When Ca2PI (R-3m) is measured, a = 4.31 Å. When Ca₂PI (R3̄m) is calculated with DFT-PBEsol, the unit cell dimension a is 4.248 Å, the c is 21.99 Å, the ρ is 3.451 g/cc, the mean distance to the closest neighbouring atom is 2.953 Å, the shortest Ca–neighbor distance in the first coordination shell is 2.825 Å and the distance from Ca to its farthest first-shell neighbor is 2.825 Å.